First-principles data

compound, symmetry, system, theory, remark, result, lab value
Os4RuPd, Cmme, -, MACE-MPA-0 (machine-learned potential), -, lowest zone-centre optic mode frequency (negative when imaginary) -201.1 cm⁻¹, -
AlAgCl4, P-42c, -, GGA-PBEsol, -, elastic modulus C13 9.00 GPa; elastic modulus C33 15.70 GPa; elastic modulus C44 4.13 GPa; Poisson's ratio (Hill) 0.354; polycrystalline longitudinal sound velocity 2.067 km s⁻¹; polycrystalline transverse sound velocity 0.983 km s⁻¹, -
MoW3GeSi7, Pmm2, -, PET-MAD-S 1.6 (machine-learned potential), -, bulk modulus B0 195 GPa, -
Cu3O2Se, P-6m2, -, GGA-PBEsol, -, cell volume per atom 13.4 Å³ per atom, -
MoW, Cmmm, -0.8% [001] uniaxial strain, LDA (VWN), -, calculated energy band gap 0.00 eV, -
CdZn4Se5, I-4m2, +2.4% biaxial strain in the (001) plane, HSEsol, -, calculated energy band gap 1.73 eV, "Cd0.2Zn0.8Se (alloy, zincblende, F-43m): band gap 2.37 eV (film, 300 K, spectroscopic ellipsometry)"
Mo4SSe7, Cm, +2.4% (100) biaxial strain, PBE+D3(BJ), -, cell volume per atom 20.2 Å³ per atom, -
Ti3SrSn2O9, Cmmm, external pressure of 4 GPa, r2SCAN meta-GGA, -, cell volume per atom 11.8 Å³ per atom, -
NbTiLaKO6, F-43m, external pressure of 2.5 GPa, GGA-PBEsol, -, DOS near EF (about ±0.2 eV) 0.205 states/eV per atom, -
ZrV6Ge4Si2, P6/mmm, -, GGA-PBE, -, max. atomic spin moment ms 0.000 μB, -
Y2Zn17, R-3m, "+2.4% uniaxial strain along [0001], other dimensions held", DFT-LDA, -, DOS near EF (about ±0.4 eV) 0.237 states/eV per atom, -
Si3C2Ge, Imm2, -1% (001) biaxial strain, r2SCAN meta-GGA, -, longest Si–X distance (X = first-shell neighbor) 1.932 Å; out-of-plane strain normal to (001) 0.724 %, -
GaInNa2, F-43m, -, SevenNet-l3i5 (machine-learned potential), -, polycrystalline longitudinal sound velocity 2.634 km s⁻¹; polycrystalline transverse sound velocity 1.107 km s⁻¹; elastic Debye temperature θD 129.7 K, -
AlGaP2, P-4m2, -0.8% (100) biaxial strain, GGA-PBEsol, without LO-TO splitting, top zone-centre optical mode 442 cm⁻¹, -
B2 CoFe, Pm-3m, -, GGA-PBE, -, unit cell dimension a 2.850 Å; density 8.232 g/cm3; mean nearest-neighbour (NN) spacing 2.468 Å; shortest Fe nearest-neighbour distance 2.468 Å; longest Fe–X distance (X = first-shell neighbor) 2.468 Å, "a = 2.855 Å (CsCl type (B2)), density 8.23 g/cm³ (wairauite, calculated from X-ray cell)"
In3PSb2, I-4m2, +1.5% (001) biaxial strain, PBE+D3(BJ), -, lowest zone-centre optic mode frequency (negative when imaginary) 34.82 cm⁻¹, -
AlGaIn4P6, Cm, +1.12% [001]/[010] shear strain, GGA-PBEsol, -, ΔE vs. the undeformed cell 0.229 meV per atom; shear stress τ 0.276 GPa, -
Sn2Ge3S5, C2/m, -, GGA-PBEsol, -, density 4.889 g/cm3; mean nearest-neighbour (NN) spacing 2.660 Å; unit cell dimension a 13.03 Å; lattice constant b 3.883 Å; lattice parameter c 9.488 Å; angle between the a and c axes of the conventional cell 119.4 °, -
berndtite (SnS2), P-3m1, -1.6% (0001) biaxial strain, GW (G0W0 from PBE), -, calculated minimum direct band gap 2.782 eV, "unstrained SnS2 (CdI2 type, P-3m1): smallest direct gap 2.88 eV (single crystal, forbidden direct transitions, optical absorption)"
NaCsGeCl6, F-43m, -, GGA-PBEsol, -, cell volume per atom 29.5 Å³ per atom, -
cubic perovskite PbCsF3, -, -, HSE06 hybrid DFT, -, calculated energy band gap 3.79 eV, -
Ta3WSi2Ge2, Pm, -, GGA-PBEsol, -, DOS near EF (about ±0.2 eV) 0.441 states/eV per atom, -
Sn2PbBaO6, P4/mmm, -, GGA-PBE, doubtful: it includes the strain energy of another functional's geometry, formation enthalpy -1.60 eV/atom, -
SnSiO4, Cmmm, -, PBE0, -, calculated energy band gap 4.81 eV, -